Crystal, Symmetry, Case, Method, Remark, Work function φ [eV], measured
Pt5Ni, "P-62m, #189", "(10-10)-oriented surface, 4.1 Å film", DFT (r2SCAN), doubtful, 5.06, -
GdPtSi, -, "(110) thin film, about 7 Å thick, with Ni for the outermost Pt", DFT (r2SCAN), -, 3.70, -
Pd8Al2Sb, C2/m, "(100) surface, 6.6 Å film", r2SCAN+SOC, -, 4.57, -
Al, "I4/mmm, #139", "(110)-oriented surface, 10.0 Å film", optB86b-vdW, -, 4.43, "Al (fcc, Fm-3m): work function 4.06 eV ((110) face)"
SnMoSe4, -, "Te-for-Se substitution (next to 2 Mo and 1 Sn) in a sheet, 1 in 24", DFT (LDA), doubtful, 5.66, -
Ti2MoPd, "Fm-3m, #225", "(110)-oriented surface, 8.8 Å film", r2SCAN+SOC, -, 4.47, -
Hf4CoBi2, "I4/mcm, #140", "(101)-oriented surface, 11.5 Å film", DFT (PBEsol), -, 3.66, -
La2Pd6B, "P-3m1, #164", "(0001)-oriented surface, 10.6 Å film", GAM, -, 3.55, -
AuCu4, "I4/m, #87", "(110)-oriented surface, 8.3 Å film", DFT (r2SCAN), -, 4.35, -
BaIr, R-3m, "(11-20) surface, 4.4 Å film", DFT (PBEsol), -, 2.80, -
TiPd2, -, "(001) thin film, about 9 Å thick, with Pt for the outermost Pd", hybrid DFT (HSE06), -, 4.94, -
Ti3Sb, "I4/mcm, #140", "(101)-oriented surface, 9.3 Å film", DFT (PBEsol), -, 3.70, -
RhAl3, "P6_3/mmc, #194", "(0001)-oriented surface, 11.6 Å film", BLYP, -, 3.65, -
CuZnBi, -, 2D sheet, MS-PBEl, -, 3.92, -
ZrNi3Zn2, "P-3m1, #164", "(10-10)-oriented surface, 7.2 Å film", DFT (PBEsol), -, 3.56, -
Ni3AgSn3, "Cm, #8", "(010)-oriented surface, 4.1 Å film", hybrid DFT (HSE06), -, 4.49, -
Ti2Co2Pd, "P4/mbm, #127", "(100)-oriented surface, 6.7 Å film", DFT (PBEsol), -, 3.98, -
Ti3Pt2PdZn2Al, Amm2, "(010) surface, 19.3 Å film", DFT (PBEsol), -, 4.49, -
Pt5PdGe2Si, "Amm2, #38", "(010)-oriented surface, 17.1 Å film", DFT (r2SCAN), -, 5.01, -
Sc3FeGa3Sn2, P-62m, "(10-10) surface, 18.0 Å film", DFT (LDA), -, 3.69, -
CaAgGe2, "P2_1/m, #11", "(010)-oriented surface, 8.5 Å film", hybrid DFT (HSE06), -, 4.06, -
CaNi2In2, "C2/m, #12", "(110)-oriented surface, 11.1 Å film", DFT (r2SCAN), -, 4.14, -
YIr2B2, "Fddd, #70", "(010)-oriented surface, 6.9 Å film", DFT (PBEsol), -, 4.73, -
L12 UIr3, -, "(111)-oriented surface, 11.6 Å film", DFT (PBEsol), -, 4.35, -